We ran PBE+D3(BJ) on alpha-disodium disulfide (under biaxial strain of +2.4% in the (0001) plane, other dimensions fixed) and found that its calculated minimum vertical band gap is 1.737 eV.
When GaB₄P₅ in Cm, #8 is calculated with PBEsol, the average volume per atom is 13 Å3/atom.
We ran PBEsol on CsW2P2 in I4/mmm and found that its enthalpy of formation is -0.3 eV/atom.
We ran PBEsol on Cd₃PAs in P3m1, #156 (under an applied pressure of 2 GPa) and found that its a-axis lattice constant is 4.201 Å, its c is 6.897 Å, its theoretical density is 6.981 g/cm^3, its nearest-neighbor distance averaged over all atoms is 2.689 Å and its average nearest-neighbor distance at the 7-coordinate As site is 2.795 Å.
We ran PBEsol on NiNbO₄ in Immm, #71 (using the FeNbO₄ cell parameters) and found that its total magnetic moment per atom is 0.0 Bohr magnetons per atom.
When a 2D sheet of ordered TiS₁.₅Se₀.₅ is calculated with r2SCAN, the VBM depth below vacuum is 6.4 eV.
When Au2Ag3In3 in Pmm2 is calculated with MACE-MPA-0 (machine-learned potential), the B0 is 65 GPa.
When LaFeIn2 in Cmmm is calculated with revPBE, the N(E) within ~0.2 eV of EF is 1.115 states/eV per atom, the degree of spin polarisation around EF is -36.81 % and the maximum site-projected spin moment is 2.519 μB.
When Zn₂HfSnO₆ in R3, #146 (under an applied pressure of 4 GPa) is calculated with PBEsol, the electron band mass is 0.30 m₀.
We ran PBEsol on RbYCdN2 in P222 (-2.4% biaxial strain in the (100) plane) and found that its longest Cd–X distance (X = first-shell neighbor) is 2.358 Å and its out-of-plane strain ε⊥ for the (100) orientation is 0.375 %.
We ran LDA on Co₂TiAl₄ in Cm, #8 (uniaxial strain ∥ [001]: -0.75%) and found that its average volume per atom is 13 Å3/atom.
When MgCdS2 in P3m1 (-0.5% uniaxial strain along [1-100]) is calculated with HSE06@PBE, the calculated band gap is 2.8 eV.
When WTiO₄ in Pnc2, #30 (uniaxial strain ∥ [100]: -1.6%) is calculated with PET-OMAD-S (machine-learned potential), the total energy per atom referenced to zero strain is 2.081 meV atom⁻¹ and the uniaxial tensile stress (negative in compression) is -3.865 GPa.
When boron nitride in P6̄m2, #187 is calculated with r2SCAN+rVV10 (remark: doubtful: it includes the strain energy of another functional's geometry), the enthalpy of formation is -1.5 eV/atom. Measurements on BN (P63/mmc) find a formation enthalpy of -250.7 kJ/mol (powder, 298.15 K, fluorine bomb calorimetry).
When YSc2Al3N6 in C2/m (+2% biaxial strain in the (001) plane) is calculated with PBE0, the calculated band gap is 2.8 eV.
When ordered Zr₀.₅Ti₀.₅Si in Pmc2₁, #26 (+2.4% isotropic strain within the (001) plane) is calculated with PBEsol, the a-axis lattice constant is 3.789 Å, the unit cell dimension b is 5.262 Å, the c is 6.609 Å, the theoretical density is 4.921 g/cm^3, the nearest-neighbor distance averaged over all atoms is 2.562 Å and the shortest Si–neighbor distance in the first coordination shell is 2.461 Å.